HSE06 hybrid DFT run on As2O7Sr2 (space group C2/m, monoclinic) finished: calculated band gap = 5.54 eV
r²SCAN+rVV10 run on Be2CuGaSe4 (space group I-4, tetragonal) finished: ρ_calc = 5.07 g/cc, energy relative to competing phases = 17 meV atom⁻¹, E_coh = 3.95 eV/atom
r2SCAN meta-GGA run on Zr2Fe2Ni5 (space group C2/m) finished: maximum local magnetic moment = 2.65 μ_B, magnetic polarization J = 0.60 T, absolute spin polarisation at the Fermi level = 10 %, energetic preference for ferromagnetism over the lowest-lying alternative ordering = 14 meV per magnetic atom
r2SCAN meta-GGA run on IrMo16Ni31 (space group Fmm2, orthorhombic) finished: bulk elastic modulus = 259 GPa
r²SCAN+rVV10 run on BaPd3Si (space group Imma), (010) surface finished: surface energy per unit area = 1.33 J/m^2
r²SCAN+rVV10 run on Heusler GaHfNi2(331) slab, no spin finished: work function Φ = 4.46 eV
r²SCAN+rVV10 run on RaNbO2N (space group P4/mmm), (100) surface, atoms: as cut finished: ionization energy (IE) calculated with a semilocal XC functional = 2.82 eV, E_vac − E_CBM (semilocal DFT) = 2.57 eV
r2SCAN meta-GGA run on AlCaPt (space group Pnma, orthorhombic) finished: formation energy from the elements = -1.04 eV/atom
r2SCAN meta-GGA run on N4Sc4Zr (space group I4/m, tetragonal) finished: E_surf for the lowest-energy termination of the most easily formed face = 1.38 J/m^2, work function ϕ of the energetically favoured termination of the easiest-to-form crystal face = 2.57 eV
r²SCAN for the defects, against the other code's G0W0 band edges run on columbite O2Ti finished: p-type pinning level above the G0W0 valence band edge = 1.63 eV, n-type Fermi-level limit below the G₀W₀ conduction band edge = -0.22 eV
r²SCANh run on YPtSb (space group F-43m) finished: calculated lowest direct bandgap = 0.92 eV, calculated band gap with SOC = 0.70 eV, ρ_calc = 9.50 g/cc, energy relative to competing phases = -198 meV atom⁻¹; vs observed: band gap = 0.16 eV (high-temperature resistivity)
r2SCAN meta-GGA run on BIn32P31(211) slab (space group P-43m, cubic) finished: surface energy per unit area = 0.86 J/m^2
r2SCAN meta-GGA run on F4Te (space group P2_12_12_1, orthorhombic) finished: bulk elastic modulus = 9 GPa
r²SCAN+U run on O15Pb5Ti3Zr2 (space group Pmm2, orthorhombic) finished: magnetization M = 0.00 μB/atom
r²SCAN+rVV10 run on GaInTe (space group Cmcm, orthorhombic) finished: bulk elastic modulus = 38 GPa
r²SCAN+rVV10 run on B19′ CuZr martensite finished: bulk elastic modulus = 128 GPa; vs observed: CuZr (amorphous): bulk modulus = 101.2 GPa